Simulation summary

With GGA-PBEsol, we obtain for Ta2Nb3Pt [Cmmm] a density of states within about 0.4 eV of the Fermi level of 0.882 states/eV per atom.
Calculations on the neutral V$_\text{Co}$ defect in Fe$_4$Co$_4$Ni$_5$ [I4/m, no. 87] (26-atom cell) with r²SCAN yield a density of states within about 0.4 eV of the Fermi level of 0.648 states/eV per atom, a spin polarisation near the Fermi level of -59.33 %, a net spin moment of the cell of 43.52 μB and a largest spin moment on one atom of 3.132 μB.
Calculations on Bi substituting for Sn in a sheet of HfZrSnS6 (1 in 4) with GGA-PBEsol yield a work function of 6.65 eV.
Calculations on the (10$\bar{1}$0) surface plane of Hf$_2$NbC$_3$ [P$\bar{3}$m1, no. 164] (5.6 Å film) with vdW-DF3-opt2 (remark: doubtful: the average over energy may be far from the value at the Fermi level itself, and can even change the other way) yield a density of states within about 0.2 eV of the Fermi level of 0.404 states/eV per atom.
With HSE, we obtain for the neutral v$_\text{Mo}$ defect in VRuMo$_2$O$_{10}$ [P4, no. 75] (28-atom cell, from the pure elements) (remark: doubtful: it includes the strain energy of another functional's geometry) a defect formation energy of 9.61 eV.
Calculations on the (110) surface plane of LaY$_5$Al$_4$ [P4/mmm, no. 123] (5.0 Å film) with r²SCAN yield a calculated band gap of 0.00 eV.
With r²SCAN, we obtain for the (100) surface of LaRuFeP2 [I-4m2] (7.8 Å film) a surface energy of 1.69 J/m2.
Calculations on a neutral Mo vacancy (site 1 of 2) in TaMo2ReSe8 [Pmm2] (pure-element reservoirs, 24-atom supercell) with MS-B86bl (remark: doubtful: it includes the strain energy of another functional's geometry) yield a defect formation energy of 4.07 eV.
Calculations on the (001) surface plane of TiTa$_2$Ge$_3$Si$_3$ [C2, no. 5] (20.0 Å film) with r²SCAN yield a surface energy of 2.28 J/m2.
Calculations on YMg$_{15}$C$_{16}$N$_{32}$ [R$\bar{3}$m, no. 166] with GGA-PBEsol (remark: doubtful) yield a largest spin moment on one atom of 0.032 μB.
With r²SCAN, we obtain for InGa$_4$As$_4$Sb [Cm, no. 8] a hole mass (harmonic mean over directions) of 0.073 m_e.
Calculations on the neutral V$_\text{Ag}$ defect in TiAgAl$_2$ [P4mm, no. 99] (32-atom cell, from the pure elements) with r2SCAN+D3(BJ)-ATM yield a defect formation energy of 0.98 eV.
With HSE, we obtain for a film with its surfaces parallel to the (100) planes of FeSb$_2$O$_6$ (about 9 Å thick, with S for the outermost O) an ionization energy of 5.63 eV.
Calculations on the (010) surface of CaPtGa2 [Cmcm] (15.1 Å film) with r²SCAN yield a work function of 2.79 eV.
Calculations on the N$_\text{O}$ defect in Ba$_2$PtInO$_6$ [Fm$\bar{3}$m, no. 225] (1 in 24) with r²SCAN yield a lattice constant a of 8.245 Å, a mean distance from the doped site to its 2 nearest neighbours of 2.036 Å and a change in volume per atom of 0.237 %.
With MACE-MPA-0 (machine-learned potential), we obtain for the neutral V$_\text{As}$ defect (site 3 of 4) in Ga$_6$AlAs$_4$Sb$_3$ [Cm, no. 8] (42-atom cell, from the pure elements) a defect formation energy of 2.77 eV.
Calculations on HfWSi [Pnma, no. 62] with r²SCAN yield a density of states within about 0.4 eV of the Fermi level of 0.366 states/eV per atom.
With r²SCAN, we obtain for the Ac$_\text{Ra}$ defect in Ra$_2$LuSbO$_6$ [Fm$\bar{3}$m, no. 225] (1 in 8) a lattice constant a of 8.475 Å, a mean distance from the doped site to its 12 nearest neighbours of 2.893 Å and a change in volume per atom of 0.666 %.
With PET-OMat-S (machine-learned potential), we obtain for the (110) surface plane of Nb$_2$MoZn [P4/mmm, no. 123] (9.2 Å film) a surface energy of 2.02 J/m2.
With PBEsol+U+D3(BJ), we obtain for Rb$_4$CuAu$_3$O$_8$ [Cm, no. 8] (remark: doubtful: it includes the strain energy of another functional's geometry) an energy of mixing from RbCuO2 and RbAuO2 in the Cmcm structure of 5.242 meV/atom.
In experiments on NiV2Se4 (C2/m), the volume is 17.41 Å³/atom (diffraction). Calculations on NiV$_2$Se$_4$ [P$\bar{1}$, no. 2] with MACE-MPA-0 (machine-learned potential) yield a volume of 17.7 Å³/atom.
With HSE, we obtain for a film with its surfaces parallel to the (100) planes of ZrPd$_2$Cu (about 8 Å thick ({110} on the underlying tetragonal axes), with Au for the outermost Cu) a work function of 4.18 eV.
Calculations on the Ga$_\text{Sn}$ defect (next to 1 Ge and 3 Sn) in Sn$_5$Ge$_7$ [P3, no. 143] (1 in 15) with r2SCAN+SOC (remark: doubtful: it includes the strain energy of another functional's geometry) yield a substitution energy of -0.19 eV.
With rVV10, we obtain for Sr substituting for Ba in BaZn2GeSi [I4mm] (1 in 5) a substitution energy of 0.18 eV.
With HSE, we obtain for the (110) surface plane of RuIrCuAl [P4mm, no. 99] (4.0 Å film) a work function of 4.87 eV.
With r2SCAN+rVV10, we obtain for Ni$_3$Co [P6$_3$/mmc, no. 194] (remark: doubtful: it includes the strain energy of another functional's geometry) an energy of formation of 0.02 eV/atom.
Calculations on the (001) surface plane of CaGeO$_3$ perovskite [Pnma, no. 62] (10.5 Å film) with GGA-PBEsol yield a surface energy of 1.22 J/m2.
Calculations on the (001) surface of V3Mo [Cmcm] (4.3 Å film) with GGA-PBEsol yield a density of states within about 0.2 eV of the Fermi level of 1.546 states/eV per atom.
Calculations on Ir$_3$PtAl$_4$ [P4/mmm, no. 123] with GGA-PBEsol yield a density of states within about 0.2 eV of the Fermi level of 0.193 states/eV per atom, a shear modulus (Hill average) of 100.5 GPa, a Young's modulus (Hill average) of 263.3 GPa, an elastic constant C11 of 413.5 GPa, an elastic constant C12 of 115.7 GPa and an elastic constant C13 of 193.0 GPa.
Calculations on the (110) surface plane of TaMn$_2$Si [Fm$\bar{3}$m, no. 225] (4.1 Å film) with HISS yield a calculated band gap of 0.00 eV.
With r²SCAN, we obtain for the neutral V$_\text{Sr}$ defect in Sr$_3$Nb$_4$O$_{12}$ [Im$\bar{3}$, no. 204] (38-atom cell) a density of states within about 0.4 eV of the Fermi level of 0.153 states/eV per atom.
With r²SCAN, we obtain for the (010) surface plane of Ca$_2$MgSbBi [Cmc2$_1$, no. 36] (8.7 Å film) an electron affinity of 2.61 eV.